Simulation summary

Q: What does mBEEF give for Pb substituting for In in LiInSi2O6 (C2/c) (1 in 4)?
A: The computed widest gap near the Fermi level is 2.846 eV and the computed gap between filled and empty levels is 0.379 eV.

Q: What does rev-vdW-DF2 give for Y4AsPSe2 (P2/m, No. 10)?
A: The density of states within about 0.4 eV of the Fermi level is 0.322 states/eV per atom.

Q: What does vdW-DF3-opt1 give for an atomically thin sheet of Hf3S2Se3Te (Cm, No. 8) (1-layer slab) (remark: doubtful: it includes the strain energy of another functional's geometry)?
A: The formation energy is -1.32 eV per atom.

Task: estimate the r²SCAN+rVV10 result for TaRuFeAl (F-43m, No. 216).
Answer: computed smallest direct gap 0.684 eV

Q: What does SG4 give for the (010) surface of Ga5P2AsSb2 (Imm2) (8.1 Å film) (remark: doubtful: it includes the strain energy of another functional's geometry)?
A: The surface energy is 0.60 J/m².

Q: What does optB88-vdW give for the (110) face of NbRu5Si4 (P4/mmm, No. 123) (8.2 Å thick)?
A: The work function is 5.12 eV.

Task: estimate the PBEsol+DMFT result for RuNi5Cu2 (Immm, No. 71).
Answer: largest lasting moment of a d shell in the paramagnet 0.465 μB, largest instantaneous moment of a d shell 1.582 μB and mass enhancement of the quasiparticles 1.765

Q: What does HISS give for an Au dopant on a Rh site in Mg2NbRh4In (P4/mmm, No. 123) (1 out of 16)?
A: The density of states within about 0.4 eV of the Fermi level is 0.282 states/eV per atom.

Q: What does hybrid DFT (HSE06) give for a Pd dopant on a Ta site in L12 TaRh3 (1 out of 8)?
A: The substitution energy is 4.02 eV.

Q: What does HSEsol give for the (001) face of mercury selenide (Pmmn, No. 59) (6.4 Å thick)?
A: The ionization energy is 5.39 eV.
Experiment gives HgSe (F-43m) an ionisation energy of 5.8 eV (photoelectric threshold).

Q: What does DFT (r2SCAN) give for the (11-20) face of BaZn2Al (R3m, No. 160) (8.7 Å thick)?
A: The surface energy is 0.65 J/m².

Q: What does HSE03 give for an atomically thin sheet of BiSb3Se4Te2 (Cm, No. 8) (2 monolayers) (remark: doubtful)?
A: The ionization energy is 5.64 eV.

Task: estimate the WC result for the (110) face of Co2Ni3 (I4/mmm, No. 139) (6.9 Å thick).
Answer: work function 4.46 eV

Q: What does PBEsol+DMFT give for Y3NiLiCuAl3 (P-62c, No. 190)?
A: The computed band gap is 0.00 eV.

Task: estimate the hybrid DFT (HSE06) result for a Te dopant on a P site (site 3 of 4) in Hf4Ni3P8 (P-4m2, No. 115) (x_Te = 6.25%).
Answer: density of states within about 0.4 eV of the Fermi level 0.270 states/eV per atom

Task: estimate the PBEsol+D3(BJ) result for an atomically thin sheet of Te2As2Se (R-3m, No. 166) (3 monolayers).
Answer: ionization energy 4.77 eV

Task: estimate the hybrid DFT (HSE06) result for a slab model of the (110) surface of TiMoC (~8 Å thick, outermost Ti replaced by Hf) (remark: doubtful).
Answer: work function 3.11 eV

Q: What does DFT (r2SCAN) give for the (110) face of zirconium titanate (I4_1md, No. 109) (4.7 Å thick)?
A: The ionization energy is 8.03 eV.

Task: estimate the DFT-PBEsol result for a Sb dopant on a Se site in MgAl2Se4 (I-42m, No. 121) (1 out of 20).
Answer: substitution energy 2.41 eV

Q: What does r²SCAN+rVV10 give for a neutral Mg antisite on the Ti site (site 3 of 3) in MgTi5Ni6 (C2/m, No. 12) (simulation box of 24 atoms)?
A: The density of states within about 0.4 eV of the Fermi level is 0.792 states/eV per atom.

Task: estimate the DFT (r2SCAN) result for a neutral Rh antisite on the As site (5-fold site) in Ca2TiRh4As3 (P-4m2, No. 115) (simulation box of 30 atoms).
Answer: mean outward shift of the defect site's first shell of neighbours 0.037 Å and largest shift of a host atom 0.354 Å

Task: estimate the DFT (r2SCAN) result for FrCsMn2Br6 (P-6m2, No. 187) (remark: not the ground state).
Answer: Poisson's ratio (Hill average) 0.304, longitudinal speed of sound in a polycrystal 2.257 km/s, transverse speed of sound in a polycrystal 1.197 km/s and elastic Debye temperature 123.2 K

Q: What does r²SCAN+rVV10 give for the (110) surface of Pd2GeSi (P4mm) (4.8 Å film)?
A: The density of states within about 0.2 eV of the Fermi level is 0.159 states/eV per atom.

Task: estimate the DFT-PBEsol result for the (10-10) surface of ReO3 (P6/mmm) (15.4 Å film).
Answer: surface energy 1.08 J/m²

Q: What does DFT (r2SCAN) give for the (11-20) face of SrZn2F6 (P-31m, No. 162) (5.3 Å thick)?
A: The ionization energy is 8.26 eV.

Task: estimate the DFT (r2SCAN) result for YNiGe2 (Cmcm).
Answer: lattice constant a 4.094 Å, lattice constant b 16.64 Å, lattice constant c 4.131 Å, density 6.913 g/cm³, mean distance to the nearest neighbour 2.512 Å and shortest distance between two atoms 2.285 Å

Q: What does DFT-PBEsol give for the (11-20) surface of In4AlN2As3 (R3m) (7.8 Å film)?
A: The surface energy is 0.43 J/m².

Task: estimate the rVV10 result for a sheet of Zr2SSeTe2 (Pm) (2 layers).
Answer: density of states within about 0.2 eV of the Fermi level 0.211 states/eV per atom

Q: What does DFT (r2SCAN) give for Au substituting for Ni (site 2 of 3) in Ba6Ni5O15 (R32) (1 in 5)?
A: The lattice constant a is 9.987 Å, the lattice constant c is 13.06 Å, the mean distance from the doped site to its 6 nearest neighbours is 2.016 Å and the change in volume per atom is 3.714 %.

Q: What does DD-r²SCANH give for Sr-åkermanite (strontium magnesium disilicate)?
A: The computed widest gap near the Fermi level is 8.437 eV and the computed gap between filled and empty levels is 8.437 eV.
In experiments on it, the optical gap is 7.0 eV (roughly, between 10 K and room temperature, from the excitation spectra of Eu²⁺).

Task: estimate the TASK result for a slab model of the (0001) surface of Ba2NiF6 (thickness ≈ 9 Å, indices referred to the ordered cell).
Answer: largest spin moment on one atom 1.755 μB

Q: What does HISS give for the (0001) face of Mg3Au2Ag2 (R-3m, No. 166) (20.1 Å thick)?
A: The computed band gap is 0.00 eV.